First-principles data

| Formula | Symmetry | Method | Volume [Å3/atom] | experiment |
|---|---|---|---|---|
| ScInGa$_{2}$Al$_{4}$P$_{8}$ | No. 6 | PET-OMat-S+D3(BJ) (machine-learned potential) | 21.4 | - |
| TiGeSb | No. 129 | SevenNet-0 (machine-learned potential) | 19.1 | volume 18.76 Å³/atom (295 K, diffraction) |